{"compound": "PbSnSTe", "space_group": "R3m", "system": "neutral Te-on-Sn antisite, 28-atom cell", "method": "WC", "theoretical highest occupied to lowest unoccupied eigenvalue gap [eV]": 0.042}
{"compound": "alpha-SnS", "space_group": "Pnma", "measured": "formation enthalpy = -100 kJ/mol (298 K)", "method": "MS2", "heat of formation [eV/atom]": -0.47}
{"compound": "rhombohedral Zn₃CdCl₈", "space_group": "R-3m", "method": "GLLB-SC", "electron effective mass m* [m₀]": 0.43}
{"compound": "tetragonal Sr₂AsH", "space_group": "P4/mmm", "system": "neutral strontium vacancy, supercell size: 32 atoms", "method": "DFT-PBEsol", "electronic density of states near the Fermi level (within about 0.4 eV) [states/eV per atom]": 0.192}
{"compound": "orthorhombic HfZrTiN₃", "space_group": "Imm2", "method": "PET-OMat-S (machine-learned potential)", "VRH shear modulus G [GPa]": 133.6, "polycrystalline Young's modulus (Hill) [GPa]": 339.9}
{"compound": "monoclinic TiGeO₄(001) surface", "space_group": "P2₁/c", "system": "film 4.9 angstroms in thickness", "method": "CHGNet 0.3.0 (machine-learned potential)", "remark": "doubtful", "surface energy γ [J m-2]": 0.56}
{"compound": "orthorhombic SnO", "space_group": "Pmn2₁", "measured": "SnO (P4/nmm): volume = 17.46 Å³/atom (diffraction)", "method": "PBE+D3(BJ)", "mean atomic volume [Å³ per atom]": 18.5}
{"compound": "PtSe2", "system": "sheet", "method": "DFT-PBEsol", "remark": "doubtful: the average over energy may be far from the value at the Fermi level itself, and can even change the other way", "electronic density of states near the Fermi level (within about 0.4 eV) [states/eV per atom]": 0.013}
{"compound": "Hf₃ZrSeS₇", "system": "2D sheet", "method": "DFT-PBEsol", "remark": "doubtful: it includes the strain energy of another functional's geometry", "heat of formation [eV/atom]": -1.55}
{"compound": "orthorhombic Ni₂PI", "space_group": "Pmn2₁", "method": "DFT-PBE", "electronic density of states near the Fermi level (within about 0.2 eV) [states/eV per atom]": 0.593}
{"compound": "rock-salt ZrN", "space_group": "Fm-3m", "system": "(001) surface, 9.1 Å film", "method": "DFT (r2SCAN)", "surface energy γ [J m-2]": 1.62}
{"compound": "triclinic Sb₄Se₃Te₃", "space_group": "P-1", "system": "neutral tellurium vacancy (6-fold site), supercell size: 30 atoms", "method": "PBE+D3(BJ)", "average nearest-neighbor outward relaxation at the defect site [Å]": -0.199, "greatest distance moved by any host atom [Å]": 0.291}
{"compound": "monoclinic Ti₃NbCN₃", "space_group": "Cm", "method": "MACE-MPA-0 (machine-learned potential)", "remark": "without LO-TO splitting", "highest-frequency Γ mode without LO–TO splitting [cm⁻¹]": 637}
{"compound": "monoclinic CdZnCl₄", "space_group": "C2/m", "system": "2D sheet, 2-layer-thick film", "method": "PBE+D3(BJ)", "ionization potential (IP) [eV]": 7.82}
{"compound": "cubic LiPdGa₂", "space_group": "Fm-3m", "system": "palladium-site copper, substitution level 1/8", "method": "DFT (r2SCAN)", "remark": "doubtful: the k-mesh, or the interpolation on it, may be too coarse", "electronic density of states near the Fermi level (within about 0.4 eV) [states/eV per atom]": 0.224}
{"compound": "TaMoSe4", "space_group": "P-6m2", "system": "As substituting for Se (next to 3 Ta), 1 in 16", "method": "DFT-PBE", "electronic density of states near the Fermi level (within about 0.4 eV) [states/eV per atom]": 0.378}
{"compound": "trigonal TaMoN₂", "space_group": "P3m1", "system": "neutral molybdenum vacancy (site 1 of 2), supercell size: 32 atoms", "method": "DFT-PBE", "average nearest-neighbor outward relaxation at the defect site [Å]": 0.046, "greatest distance moved by any host atom [Å]": 0.164}
{"compound": "trigonal InGa₂P₂Sb", "space_group": "P3m1", "system": "indium-site magnesium, substitution level 1/4", "method": "DFT-PBE", "unit-cell parameter a [Å]": 4.063, "unit cell dimension c [Å]": 10.51, "⟨d⟩ from the doped site to its 4 NNs [Å]": 2.650, "relative variation of the volume per atom [%]": -2.340}
{"compound": "In3Ga3PAs5", "space_group": "R3", "system": "neutral P-on-In antisite (site 2 of 3), 24-atom cell", "method": "DFT-PBEsol", "average nearest-neighbor outward relaxation at the defect site [Å]": -0.098, "greatest distance moved by any host atom [Å]": 0.146}
{"compound": "monoclinic GaAl₃(010) surface", "space_group": "C2/m", "system": "film 11.7 angstroms in thickness", "method": "DFT-PBE", "electronic density of states near the Fermi level (within about 0.2 eV) [states/eV per atom]": 0.402}
{"compound": "BiSbBr6", "space_group": "R3", "system": "sheet, 1 layer", "method": "optB88-vdW", "ionization potential (IP) [eV]": 7.26}
{"compound": "rhombohedral Cd₂Ti₃O₈", "space_group": "R-3m", "method": "DFT-PBEsol", "theoretical band gap [eV]": 1.73}
{"compound": "Zr₂InC MAX phase", "system": "neutral zirconium vacancy, supercell size: 32 atoms", "method": "DFT-PBEsol", "average nearest-neighbor outward relaxation at the defect site [Å]": 0.125, "greatest distance moved by any host atom [Å]": 0.126}
{"compound": "CrCo₃S₄Br₄", "system": "2D sheet", "method": "DFT (r2SCAN)", "net magnetic moment μ [Bohr magnetons per atom]": 0.25}
{"compound": "Ge₄Se₃S", "system": "2D sheet", "method": "WC", "ionization potential (IP) [eV]": 4.46}
{"compound": "tetragonal BeZnSnGeP₄(100) surface", "space_group": "I-4", "system": "film 10.8 angstroms in thickness", "method": "DFT-PBEsol", "ionization potential (IP) [eV]": 4.90}
{"compound": "Cs", "space_group": "P63/mmc", "system": "(0001) surface, 4.4 Å film", "measured": "bulk Cs (phase not stated): band gap = 0 eV (metallic, no gap)", "method": "DFT-PBE", "theoretical band gap [eV]": 0.00}
{"compound": "cubic Al₃Zn(111) surface", "space_group": "Pm-3m", "system": "film 7.0 angstroms in thickness", "method": "DFT-PBE", "theoretical band gap [eV]": 0.00}
{"compound": "thortveitite-type Cd₂V₂O₇(110) surface", "system": "film 16.6 angstroms in thickness", "method": "DFT-PBE", "theoretical minimum direct energy gap [eV]": 2.645}
{"compound": "SnGe2Se2Te", "space_group": "P3m1", "system": "(11-20) surface, 4.2 Å film", "method": "DFT (r2SCAN)", "remark": "doubtful: it includes the strain energy of another functional's geometry", "surface energy γ [J m-2]": 0.18}
{"compound": "Ge3Sn3P2N6", "space_group": "P-6", "method": "PET-MAD-S 1.6 (machine-learned potential)", "heat of formation [eV/atom]": 0.18}
{"compound": "half-Heusler ScAuSn(110) surface", "space_group": "F-43m", "system": "film 20.7 angstroms in thickness", "method": "hybrid DFT (HSE06)", "theoretical band gap [eV]": 0.00}